{"formula": "monoclinic TaCl3", "sg": "C2/m", "xc": "HSE06 hybrid DFT", "ΔEf [eV atom⁻¹]": -1.33, "experimental value": "TaCl3 (phase not stated): formation enthalpy = -553.12 kJ/mol (298 K)"}
{"formula": "body-centered cubic K", "xc": "rev-vdW-DF2", "mean atomic volume [A^3/atom]": 70.3, "experimental value": "volume = 75.62 Å³/atom (diffraction)"}
{"formula": "half-Heusler MnIrSn", "xc": "DFT (PBE)", "mean atomic volume [A^3/atom]": 19.3, "experimental value": "volume = 19.69 Å³/atom (diffraction)"}
{"formula": "β-UO3", "xc": "vdW-DF3-opt2", "ΔEf [eV atom⁻¹]": -3.08, "experimental value": "formation enthalpy = -1220 kJ/mol (β)"}
{"formula": "alpha-Ti3SiC2", "xc": "optB86b-vdW", "vL [km/s]": 9.18, "transverse sound velocity [km/s]": 5.63, "Debye temp. [K]": 809, "experimental value": "longitudinal speed of sound = 9.185 km/s (polycrystal, resonant ultrasound spectroscopy), transverse speed of sound = 5.67 km/s (polycrystal, resonant ultrasound spectroscopy), Debye temperature = 784 K (polycrystal, from elastic constants, ultrasonic pulse-echo)"}
{"formula": "zinc-blende BP", "sg": "F-43m", "xc": "RPBE", "remark": "of the electrons alone, at long wavelengths", "refractive index (RI)": 3.02, "optical birefringence": 0.000, "experimental value": "refractive index = 3"}
{"formula": "monoclinic NaH3Se2O6", "sg": "P21/c", "xc": "PBE0", "computed band gap Eg [eV]": 6.76, "experimental value": "optical gap = 4.9 eV (single crystal, 298 K, approximate value, optical absorption edge)"}
{"formula": "tetragonal Pb4Ga4GeS12", "sg": "P-421c", "case": "on the r2SCAN structure", "xc": "HSE06 hybrid DFT", "computed band gap Eg [eV]": 3.14, "experimental value": "band gap = 2.35 eV (optical spectrum)"}